Simulation summary

Q: What does PBEsol give for WRuIr2 (Pmm2) (uniaxial strain ε = -1% along [001])?
A: The cell parameter a is 2.744 Å, the length of lattice vector b is 4.357 Å, the c-axis lattice parameter is 4.715 Å, the calculated density is 19.71 g/cm³, the average nearest-neighbor distance ⟨dNN⟩ is 2.680 Å and the smallest first-neighbour distance of iridium is 2.674 Å.

Q: What does PBE give for aluminum nitride (AlN) (Fm-3m)?
A: The atomic volume is 8.5 Å³ per atom.
When AlN (P63mc) is measured, the volume is 10.43 Å³/atom (diffraction).

Task: estimate the rigid-ion Morse (force field) result for cubic BTO (Pm-3m) (under biaxial strain of +2% in the (111) plane, other dimensions fixed).
Answer: strain energy 12.46 meV/atom and mean in-plane stress σ∥ (positive = tensile) 7.423 GPa

Q: What does PBEsol give for Fe3PtNi (P4mm) (uniaxial strain ε = +0.8% along [001])?
A: The spin polarization near EF is -42.08 %, the maximum local spin moment is 2.767 Bohr magnetons, the strain energy is 0.276 meV/atom and the tension-positive uniaxial stress is 1.037 GPa.

Q: What does r²SCAN+rVV10 give for ZrCo6Ge6 (P6/mmm) ((0001)-plane biaxial strain: +2%)?
A: The atomic volume is 13.2 Å³ per atom.
In experiments on unstrained ZrCo6Ge6 (P6/mmm), the volume is 13.32 Å³/atom (diffraction).

Task: estimate the SevenNet-0 (machine-learned potential) result for WTaAg2 (Imm2) (at 12 GPa) (remark: doubtful: it relaxed to a cell whose proportions differ from the given one's by over 8%).
Answer: atomic volume 16.2 Å³ per atom

Task: estimate the MACE-MPA-0 (machine-learned potential) result for GaSc6AlN8 (Pmm2) (remark: without LO-TO splitting).
Answer: highest optical phonon frequency at Γ 644 cm^-1

Q: What does PBE give for KLaZr2O6 (P4/mmm) (under 10 GPa)?
A: The atomic volume is 13.6 Å³ per atom.

Q: What does AM05 give for PbTiO3 (R3m)?
A: The formation energy per atom is -2.39 eV per atom.
As measured, PbTiO3 (macedonite, P4mm) has a formation enthalpy of -1198.7 kJ/mol, or -2.4847 eV/atom (298.15 K).

Q: What does SevenNet-l3i5 (machine-learned potential) give for chalcopyrite CuAlS2 (I-42d) (-1% uniaxial strain along [100])?
A: The strain energy is 0.312 meV/atom and the tension-positive uniaxial stress is -0.529 GPa.

Q: What does PET-MAD-S 1.6 (machine-learned potential) give for Rh5B4 (P63/mmc) (-1.2% biaxial strain in the (10-10) plane)?
A: The atomic volume is 10.7 Å³ per atom.
Experiment gives unstrained Rh5B4 (P63/mmc) a volume of 10.72 Å³/atom (diffraction).

Q: What does HSE06@PBE give for Y2InGaS6 (P-6m2) (under 4.5 GPa)?
A: The calculated Eg^dir is 1.461 eV.